Simulation summary

the NiAs-type AuSn(10-10) surface (18.8 Å thick film) was studied in PBE, where its work function φ equals 4.24 eV.
the MoSi2-type Hf2Cu(001) surface (16.8 Å thick film) was studied in PBE, where its work function φ equals 3.90 eV.
Within LDA, the GaAl(100) surface (space group Aem2, No. 39) (4.6 Å thick film) is found to have a work function φ of 4.39 eV.
Within rev-vdW-DF2, a sheet of ScGe2SbSe5 (space group P3m1) (2 layers) (remark: doubtful) is found to have a work function φ of 4.22 eV.
When FeTe (P4/nmm) is measured, the work function is 4.43 eV (film, 10 layers, (001) face, UPS). the NiAs-type FeTe(11-20) surface (4.0 Å thick film) was studied in PBEsol, where its work function φ equals 4.89 eV.
Within LDA, the MnZnSe2(10-10) surface (space group P-3m1, No. 164) (6.5 Å thick film) is found to have a work function φ of 4.90 eV.
A (0001) slab of Ir2Ni (thickness ≈ 13 Å, indexed as {111} in the underlying cubic cell, Pd substituted for the outermost Ir) was studied in PBEsol, where its work function φ equals 5.15 eV.
Experimentally, NiSi2 (Fm-3m) has a work function of 5.03 eV. Within PBE, the NiSi2(111) surface (space group Fm-3m, No. 225) (6.3 Å thick film) is found to have a work function φ of 4.55 eV.
Within r2SCAN, the In6Al(100) surface (space group C2/m, No. 12) (17.5 Å thick film) is found to have a work function φ of 3.98 eV.
Within PBE, the Pd4Au3Ag2In3(010) surface (space group Imm2, No. 44) (12.6 Å thick film) is found to have a work function φ of 4.39 eV.
the ZrTiSi4(010) surface (space group Amm2, No. 38) (5.4 Å thick film) was studied in optB88-vdW, where its work function φ equals 4.63 eV.
Within PBE, the W2Cr5(110) surface (space group C2/m, No. 12) (4.0 Å thick film) (remark: doubtful) is found to have a work function φ of 4.04 eV.
Within PBE, the (010) surface of Ni2GeSi (space group Pmc21) (5.7 Å film) is found to have a work function φ of 4.39 eV.
the MoGeSi(110) surface (space group I4mm, No. 107) (4.6 Å thick film) was studied in LDA, where its work function φ equals 4.52 eV.
Within r2SCAN, a (10-10) slab of MoP (thickness: approx. 14 Å) is found to have a work function φ of 4.85 eV.
Within PBEsol, the MgAgSb(110) surface (space group F-43m, No. 216) (9.2 Å thick film) is found to have a work function φ of 4.05 eV.
Within PBEsol, a (001) slab of ScN (about 14 Å thick, with titanium in place of the outermost scandium) is found to have a work function φ of 3.20 eV.
the NbMo(100) surface (space group Cmmm, No. 65) (8.0 Å thick film) was studied in PBEsol, where its work function φ equals 3.84 eV.
the InGaBi2(001) surface (space group P-4m2, No. 115) (9.6 Å thick film) was studied in PBEsol, where its work function φ equals 4.41 eV.
Within PBEsol, the Pt2Al3(10-10) surface (space group P-3m1, No. 164) (7.3 Å thick film) is found to have a work function φ of 4.68 eV.
Within optB88-vdW, a 2D sheet of YNbSe4 (space group P2/m, No. 10) (1L) is found to have a work function φ of 5.96 eV.
A 2D sheet of TiMoS4 (space group Cm, No. 8) (2 monolayers) was studied in LDA, where its work function φ equals 6.39 eV.
A (0001) slab of Mg3Sn (about 13 Å thick, with cadmium in place of the outermost magnesium) was studied in PW91, where its work function φ equals 3.94 eV.
Within r2SCAN, the Ru2Si(100) surface (space group Pnma, No. 62) (7.9 Å thick film) is found to have a work function φ of 4.46 eV.